At the GW (G0W0@PBE) level, ordered GeS0.5Se0.5 (#11) (uniaxial strain ε = +0.75% along [010]) shows a calculated smallest direct gap of 1.441 eV. In experiments on unstrained GeS0.5Se0.5 (alloy, Pnma), the smallest direct gap is 1.38 eV (polarised absorption and photoreflectance).
According to PET-MAD-S 1.6+D3(BJ) (machine-learned potential), BaCdF2Cl2 (#166) (remark: without LO-TO splitting) has a highest zone-center phonon frequency of 330 cm⁻¹.
At the GFN1-xTB (tight binding) level, a sheet of GaP (remark: without LO-TO splitting) shows a highest zone-center phonon frequency of 373 cm⁻¹.
According to PET-OMAD-S (machine-learned potential), TaMo intermetallic (#166) (biaxial ε∥ = +1.5%, (0001) plane) has a volume of 17 Å³ per atom.